DFT results

compound	space group	case	experiment	functional	calculated widest band gap in the vicinity of the Fermi level [eV]	calculated HOMO-LUMO energy gap ΔEHL [eV]
TiPt₂S₃Se₃	Cm	neutral Se-on-Pt antisite defect (Se_Pt) (next to 3 S and 3 Se), 27-atom cell	-	MVS	0.802	0.802
TiSi₄C₅	Cm	B on the Si site (B_Si) (site 4 of 4), 1 in 12	-	DFT-r2SCAN	1.594	0.000
BaCaZnS₃	Cmcm	-	-	AM05	2.132	2.132
In5Al2Sb7	P1	Sn substituting for In (site 1 of 3), 1 in 10	-	DFT-HSE06	0.391	0.000
ordered K₀.₂Na₀.₈I	Immm	-	-	DFT-HSE06	4.578	4.578
Ge8SSe3Te4	Pm	-	-	DFT-HSE06	0.828	0.828
In4GaAl3N8	Pm	Cd substituting for In (site 2 of 4), 1 in 8	-	rev-vdW-DF2	0.956	0.000
Sr₂V₂O₇	C2/m	Nb on the vanadium site (Nb_V), 1 in 6	undoped Sr2V2O7 (P-1): band gap = 2.97 eV (powder, UV-visible absorption edge)	DFT-HSE06	5.082	5.082
thortveitite-type In₂Si₂O₇	-	Rh on the In site (Rh_In), 1 in 8	-	DFT-HSE06	3.874	3.874
SnS	P2₁/m	P on the S site (P_S), 1 in 16	undoped SnS (orthorhombic, Pnma): band gap = 1.1 eV (approximate)	rVV10	0.367	0.000
ScAl3N4	Amm2	As substituting for N (next to 4 Al), 1 in 32	-	DFT-HSE06	3.059	3.059
Li₂CuO₂	C2/m	Ni on the Li site (Ni_Li), 1 in 12	-	DFT-r2SCAN	0.458	0.000
GeSi₅	P2/c	-	-	BEEF-vdW	0.700	0.700
MgPb₃S₃Se	P1	neutral Pb vacancy (V_Pb) (site 2 of 3), 32-atom cell	-	DFT-HSE06	1.433	0.000
FeSi-type RuSi	P213	-	band gap = 0.26 eV (electrical transport)	mBJ	0.251	0.251
ordered HfS₀.₅Se₁.₅	-	Te on the Se site (Te_Se) (site 1 of 3) in a sheet, 1 in 18	-	HISS	1.658	1.658